With HSE06, we obtain for Zn2GaO2N [Cmc2_1] a calculated least direct gap of 2.39 eV.

Calculations on CaHf(AsO4)2 [C2/m] with DD-RSH-CAM with spin-orbit coupling yield a calculated band gap of 7.7 eV.

With r2SCAN, we obtain for Nb2O5 [Cmmm] a density of 4.56 g/cm³, an energy above competing phases of 29 meV/atom and a cohesive energy of 6.73 eV/atom. Measurements on Nb2O5 (phase not stated) find a density of 4.47 g/cm³ and a cohesive energy of 6.79 eV per atom.

Calculations on CaCd2O3 [Cmcm] (temperature: 300, mass of: Ca, mass: 24.3) with Boltzmann equation in r²SCAN, with Ca's mass set to 24.3 yield a mean lattice thermal conductivity at 300 K by the Boltzmann equation in r2SCAN, with one element's mass changed of 11.72 W/(m K), a lattice thermal conductivity in its best direction at 300 K by the Boltzmann equation in r2SCAN, with one element's mass changed of 18.88 W/(m K), a lattice thermal conductivity in its worst direction at 300 K by the Boltzmann equation in r2SCAN, with one element's mass changed of 8.06 W/(m K), a ratio of the best direction's lattice thermal conductivity to the worst's at 300 K by the Boltzmann equation in r2SCAN, with one element's mass changed of 2.34, a mean lattice thermal conductivity with one isotope of each element at 300 K by the Boltzmann equation in r2SCAN, with one element's mass changed of 11.90 W/(m K) and a mean width of the phonons, as a share of their frequency, at 300 K by the Boltzmann equation in r2SCAN, with one element's mass changed of 2.63 %.

Calculations on TiFe6Ga6 [Immm] with r2SCAN yield a density of 7.48 g/cm³, an energy above competing phases of -6 meV/atom, a cohesive energy of 4.04 eV/atom and a states at Fermi level of 0.42 per eV per atom.

With r2SCAN, we obtain for HgZn2Se3 [Cc] (temperature: 300) a lattice thermal conductivity along c at 300 K by the Boltzmann equation in r2SCAN of 1.78 W/(m K).

With Meep, on r²SCAN, we obtain for Pt2Sn3 [P6_3/mmc] a contrast of the mask's dense lines of 93.3 % and a mask's difference in best focus between two pitches of 9.4 nm.

With r2SCAN, we obtain for antiperovskite Co4N an energy of formation of 0.1 eV per atom.

Calculations on BaCu(SeO3)2 [C2/c] with r²SCAN+U yield an energy of formation of -1.5 eV per atom.

With r²SCAN, with independent particles, we obtain for RuP [Pnma] a film's extinction coefficient k at 365 nm of 2.28 and a film's refractive index n at 365 nm of 3.33.

With r2SCAN, we obtain for Sc4Ir2Pd [R-3m] a shear modulus of 50 GPa and a Young's modulus of 133 GPa.

With r2SCAN, we obtain for BaNiN [Pnma] a volume of 20 Å³ per atom. As measured, it has a volume of 19.89 Å³/atom (diffraction).

Calculations on Si2TeS [P21/m] with r2SCAN yield a shear modulus of 16 GPa and a Young's modulus of 37 GPa.

Calculations on Ga2Te3 [Imm2] with r2SCAN yield a bulk modulus of 26 GPa.

With r2SCAN, we obtain for SrAuGa [Imm2] a bulk modulus of 53 GPa.

Calculations on ZnNi9O10 [P-1] with the spin-polarised Bethe-Salpeter equation (on G0W0's levels from HSE06) yield an energy of the lowest d-d exciton by the Bethe-Salpeter equation of 1.06 eV.